First-principles data

As measured, BaFe2As2 (122-type iron arsenide, I4/mmm) has a work function of 1.8 eV ((001) face, photoemission spectroscopy).
Task: estimate the PBEsol result for tetragonal barium iron arsenide(100) (9.8 Å slab) (remark: doubtful).
Answer: electron work function 3.83 eV

Q: What does PBE give for L12-ordered Au3Cu(111) (4.6 Å slab)?
A: The electron work function is 5.39 eV.

Task: estimate the LDA result for the (0001) surface of Ni2In3 (space group P-3m1) (5.2 Å film).
Answer: electron work function 4.55 eV

Task: estimate the LDA result for the (10-10) face of trigonal Fe2Si (diiron silicide) (space group P-3m1) (13.6 Å slab).
Answer: electron work function 4.72 eV

Q: What does revPBE give for rhombohedral IrMo(10-10) (space group R-3m) (6.3 Å slab)?
A: The electron work function is 4.03 eV.

Q: What does PBE give for the (10-10) surface of PdTe2 (space group P-3m1) (7.1 Å film)?
A: The electron work function is 4.79 eV.

Task: estimate the r2SCAN result for a (001)-cut slab of NbC (columbium carbide) (ca. 9 Å thick).
Answer: electron work function 3.46 eV

Experiment gives TiSi2 (Fddd) a work function of 4 eV (approximate mid-value of reported values).
Q: What does LDA give for C54-titanium disilicide(001) (6.4 Å slab)?
A: The electron work function is 4.05 eV.

Q: What does PBE give for the (11-20) surface of La2Au2SnAs (space group P-6m2) (7.0 Å film)?
A: The electron work function is 3.84 eV.

Task: estimate the PBEsol result for the (100) surface of TiTa2Nb2N5 (space group C2/m) (13.9 Å film).
Answer: electron work function 3.35 eV

Q: What does optB88-vdW give for tetragonal Al2RhIr(110) (space group P4/mmm) (6.3 Å slab)?
A: The electron work function is 5.19 eV.

Task: estimate the revPBE result for L12 FeNi3(111) (space group Pm-3m) (6.1 Å slab).
Answer: electron work function 4.87 eV

In the lab, Pt2Si (I4/mmm) shows a work function of 5.6 eV.
Q: What does WC give for the (100) face of tetragonal Pt2Si (diplatinum silicide) (space group I4/mmm) (6.0 Å slab)?
A: The electron work function is 5.10 eV.

As measured, Y (P63/mmc) has a work function of 3.1 eV (photoelectric measurement).
Task: estimate the LDA result for the (10-10) surface of hcp Y (space group P63/mmc) (15.6 Å film).
Answer: electron work function 3.41 eV

In experiments on Li (Im-3m), the work function is 2.93 eV.
Q: What does r2SCAN give for the (001) surface of Li (space group Fm-3m) (12.9 Å film)?
A: The electron work function is 3.19 eV.

Task: estimate the revPBE result for monoclinic Sc4YN5(100) (space group C2/m) (4.7 Å slab).
Answer: electron work function 3.10 eV

Task: estimate the AM05 result for a 2D sheet of TiHfTe2Se2.
Answer: electron work function 4.96 eV

Task: estimate the PBEsol result for rhombohedral TaTiC2(11-20) (space group R-3m) (7.7 Å slab).
Answer: electron work function 3.99 eV

Q: What does HSE06 give for the (110) face of tetragonal NbP (niobium monophosphide) (space group I41md) (3.5 Å slab)?
A: The electron work function is 4.24 eV.

Experiment gives NiSi2 (Fm-3m) a work function of 5.03 eV.
Q: What does PBEsol give for the (11-20) face of trigonal NiSi2 (nickel disilicide) (space group P-3m1) (4.3 Å slab)?
A: The electron work function is 4.71 eV.

Q: What does PBEsol give for the (100) surface of Ti5MoN6 (space group C2/m) (4.5 Å film)?
A: The electron work function is 3.38 eV.

Q: What does PBE give for the (100) surface of Re2RuPtSi2 (space group Pmn21) (5.9 Å film)?
A: The electron work function is 5.13 eV.

Q: What does PBE give for orthorhombic SnBa(001) (space group Cmcm) (9.5 Å slab)?
A: The electron work function is 2.98 eV.

Q: What does PBE give for tetragonal tin monophosphide(100) (9.7 Å slab)?
A: The electron work function is 4.87 eV.